DFT results

- rocksalt zinc sulphide in No. 225: TM formation energy -0.57 eV atom⁻¹; vs observed: ZnS (sphalerite, F-43m): formation enthalpy = -206 kJ/mol (298 K)
- alpha-Pt3Nb, -1% isotropic strain within the (100) plane: r2SCAN meta-GGA cell volume per atom 15.5 A^3/atom; vs observed: unstrained Pt3Nb (P21/m): volume = 15.35 Å³/atom (diffraction)
- ZnAgPtPd in No. 139: PET-OMAD-S (machine-learned potential) bulk modulus B 162 GPa
- Mo2CoNi2Si4 in P3m1: PET-OMat-S (machine-learned potential) C44 89.74 GPa, νH 0.361, aggregate compressional wave velocity VP 6.193 km s⁻¹, polycrystalline transverse sound velocity 2.890 km s⁻¹, elastic Debye temperature θD 401.2 K
- Au2SrBa3O in No. 12, +1% axial strain along [010] at fixed cross-section: r2SCAN meta-GGA mean nearest-neighbour distance 2.895 Å, shortest Sr–X distance (X in the first shell) 2.491 Å, distance from Sr to its farthest first-shell neighbor 2.491 Å
- AgAlBa2O4 in No. 123: HSE06 hybrid DFT C33 152.4 GPa, C44 27.61 GPa, νH 0.317, aggregate compressional wave velocity VP 5.018 km s⁻¹, polycrystalline transverse sound velocity 2.596 km s⁻¹, elastic Debye temperature θD 345.7 K
- Ni2YC2 in No. 70: PBEsol+DMFT largest long-lived d-shell local moment in the paramagnetic state 0.057 μ_B, largest equal-time local magnetic moment of any d shell 1.109 μ_B, m*/m_band 1.120
- NaCs2SbBr6 in No. 225: PET-MAD-S 1.6+D3(BJ) (machine-learned potential) Hill-averaged shear modulus GH 10.03 GPa, Hill Young's modulus EH 25.46 GPa, C11 38.52 GPa, C12 8.33 GPa, C44 7.59 GPa, νH 0.269
- UCd2P2O10 in C2/m: PET-OMat-S (machine-learned potential) (remark: without LO-TO splitting) ω_max(Γ) 1021 cm^-1
- TaWAl10 in P312: AM05 electronic density of states near the Fermi level (within about 0.4 eV) 0.376 states/eV per atom
- Ag2SrGeS4 in No. 31, -1.5% isotropic strain within the (100) plane: r2SCAN meta-GGA average electron effective mass 0.23 m_0
- Mn4WHf in No. 216: MS2 electronic density of states near the Fermi level (within about 0.2 eV) 1.255 states/eV per atom
- YbRbSe2 in No. 194, with the lattice vectors of KYbSe2: GGA-PBEsol (remark: 4f levels left out) Hill-averaged shear modulus GH 28.70 GPa, Hill Young's modulus EH 72.66 GPa, C11 84.10 GPa, C12 33.66 GPa, C13 35.48 GPa
- HgLi2SiSSe3 in No. 8: HSE06 hybrid DFT optical absorption threshold at 10 per micron 3.017 eV, 589 nm reflectivity 18.72 %, refractive index at a wavelength of 589 nm 2.526, k at 589 nm 0.000, refractive index at a wavelength of 193 nm 2.420, k at 193 nm 1.227
- Al5Ir4Mn in No. 123: GGA-PBEsol formation energy -0.81 eV atom⁻¹
- double perovskite Sr2AlTaO6 in Fm-3m: r2SCAN meta-GGA cell volume per atom 11.8 A^3/atom